First-principles data

PBEsol run on Cd3Se4 [C2/m] finished: volume = 24.6 Å³ per atom
HSE06@PBE run on GaIn3P4 [Amm2], [100], [010] shear strain component = +2.25% finished: calculated band gap = 1.30 eV [lab value: In0.75Ga0.25P (P63mc): band gap 1.6 eV (nanostructure, 10 K, photoluminescence assigned to band-to-band emission)]
GFN1-xTB (tight binding) run on AlB3N4 [P-43m], uniaxial [111] strain of +3% finished: volume = 7.4 Å³ per atom
PBE run on Al3Zr2C4 [P63/mmc], ε_biax = -1% in the (11-20) plane finished: lattice constant a = 3.338 Å, lattice constant c = 22.06 Å, density = 4.823 g/cm³, mean distance to the nearest neighbour = 2.101 Å, shortest distance from Zr to its first shell of neighbours = 2.320 Å, longest distance from Zr to its first shell of neighbours = 2.482 Å [lab value: Al3Zr2C4 (P63/mmc): a = 3.34 Å (film, in-plane X-ray diffraction); unstrained Al3Zr2C4 (P63mc): density 4.73 g/cm³ (ceramic)]
HSE06+D3(BJ) run on NbVSe4 [P21/c] finished: largest spin moment on one atom = 1.931 μB
HSE06@PBE run on Ga3AlN4 [Cm], -2.4% uniaxial strain along [001] finished: calculated smallest direct gap = 3.712 eV [lab value: Ga3AlN4 (alloy, P63mc): band gap 3.95 eV (film, 106 nm, 300 K, spectroscopic ellipsometry)]
LDA run on W3Zr2N5 [R-3m], under 20 GPa finished: density of states within about 0.2 eV of the Fermi level = 0.407 states/eV per atom
r2SCAN+D3(BJ) run on SnCdO2 [P4mm] finished: mean electron mass = 0.34 electron masses
PBEsol+D3(BJ) run on Ga4Al4N7As [Pm], at 4.5 GPa finished: density of states within about 0.4 eV of the Fermi level = 0.056 states/eV per atom
LDA run on AlIn2N3 [Immm], using the Sc2AlN3 cell parameters finished: mean electron mass = 0.30 electron masses
LDA run on WZn4O7 [F-43m] finished: bulk modulus = 172 GPa
rev-vdW-DF2 run on WVSeTe3 [P3m1] finished: net moment = 0.13 μB per atom